Simulation summary

GW (G₀W₀@r²SCAN) run on delta-AlK3F6, start: r²SCAN finished: calculated band gap = 11.52 eV
DFT (PBEsol) run on VKO2 [I-42d, No. 122] finished: calculated band gap = 0.00 eV
hybrid DFT (HSE06) run on Hg4O2BrF [Pc, No. 7] finished: calculated band gap = 2.34 eV
r²SCANh run on TiRa2PoO6 [P4mm, No. 99] finished: calculated band gap = 3.01 eV
an optimally tuned hybrid with spin-orbit coupling run on HgLu2F8 [Cm, No. 8] finished: calculated band gap = 7.75 eV
hybrid DFT (HSE06) run on Li3BiO4 [C2/m] finished: calculated band gap = 2.89 eV
r²SCAN+rVV10 run on YGeTe [P4/nmm, No. 129] finished: calculated band gap = 0.00 eV
hybrid DFT (HSE06) run on HfAg2Rb2S4 [C222, No. 21] finished: calculated band gap = 2.92 eV
DD-r²SCANH with spin-orbit coupling run on Sr2GeP4 [I-42d, No. 122] finished: calculated band gap = 1.41 eV
DFT (r2SCAN) run on AlO2H [Pmn2_1, No. 31] finished: calculated band gap = 6.86 eV
r²SCAN+rVV10 run on Ca2BaBr6 [Pnma, No. 62] finished: calculated band gap = 5.26 eV
hybrid DFT (HSE06) run on BiSI [F-43m, No. 216] finished: calculated band gap = 2.58 eV [observed: BiSI (Pnma): band gap 1.5 eV (powder, room-temperature diffuse reflectance)]
DFT (PBE) run on sperrylite (PtAs2) finished: calculated band gap = 0.06 eV [observed: band gap 0.8 eV (polycrystal, thermal gap, approximate, sintered sample, from 700-1000 K data, resistivity vs temperature)]
hybrid DFT (HSE06) run on ZnYbCs2F6 [Fm-3m, No. 225] finished: calculated band gap = 2.20 eV
DFT (r2SCAN) run on KCuFe2O4 [Pc] finished: calculated band gap = 1.38 eV
DFT (r2SCAN) run on Tl2MgCa [Fm-3m, No. 225] finished: calculated band gap = 0.00 eV
HSE06+D3 run on Cu2SrSe2 [Pnnm, No. 58] finished: calculated band gap = 1.47 eV
hybrid DFT (HSE06) run on WTl2O4 [Fd-3m, No. 227] finished: calculated band gap = 2.54 eV
DFT (r2SCAN) run on Na6Hg5O8 [C2/m] finished: calculated band gap = 1.81 eV
an optimally tuned hybrid with spin-orbit coupling run on Al3NaP2Se2 [P-4m2, No. 115] finished: calculated band gap = 3.34 eV
G0W0 with spin-orbit coupling run on SnBr2 [Pnma] finished: calculated band gap = 4.01 eV [observed: band gap 3.4 eV]
hybrid DFT (HSE06) run on NbAgCs2S4 [I-4, No. 82] finished: calculated band gap = 2.27 eV
hybrid DFT (HSE06) run on NaLu2CuS4 [C2/m] finished: calculated band gap = 0.85 eV
hybrid DFT (HSE06) run on TiTcS2Br2 [Imm2] finished: calculated band gap = 1.51 eV